DFT results

According to HSE06 hybrid DFT, bismuth(III) selenide (R-3c) (cell parameters taken from Bi2S3) has a computed band gap of 0.8 eV. Experimentally, unstrained Bi2Se3 (R-3m) has an optical gap of 0.29 eV (295 K, onset of interband absorption in infrared transmittance).
At the r2SCAN meta-GGA level, Ga5N2P2As (Imm2) shows an electron effective mass of 0.11 m_e.
According to PET-MAD-S 1.6 (machine-learned potential), ScTi2N3 (P-3m1) (remark: without LO-TO splitting) has a highest zone-center phonon of 581 cm-1.
At the WC level, ordered SnSe0.6Te0.4 (Immm) shows a formation energy of -0.4 eV/atom.